Formula, Symmetry, Method, Volume [Å³ per atom], expt.
Al2Cu2O5, #33, r2SCAN+U, 9.3, -
Fe4HfSi2Zr, #123, DFT (PBEsol), 12.5, -
F5MoOTe2, #2, r2SCAN+rVV10, 18.9, -
Bi2H4Hf5, #139, DFT (r2SCAN), 17.3, -
Li3SSi, #166, r2SCANh, 16.0, -
P2Rh2Tm, #139, DFT (r2SCAN), 15.1, -
ErLuNi, #62, DFT (r2SCAN), 21.7, -
Gd17BiO27, P3, DFT (r2SCAN), 15.4, -
FeNiPt, #63, DFT (r2SCAN), 12.8, -
lead monosulfide, #130, r2SCANh, 27.5, "PbS (Fm-3m): volume = 25.86 Å³/atom (120 K, diffraction)"
Al3B5Ga, #187, DFT (r2SCAN), 10.0, -
AuIn5Se8, #111, r2SCAN+rVV10, 28.0, -
Ba2Zn(BO3)2, R-3m, DFT (r2SCAN), 12.5, Ba2Zn(BO3)2 (Pca21): volume = 15.12 Å³/atom (diffraction)
KCu15Zn8Sn8S32, P-4, r2SCANh, 20.3, -
Mg15PdHf16N32, I-4m2, DFT (r2SCAN), 11.2, -
CsLiO, #14, optB86b-vdW, 19.3, -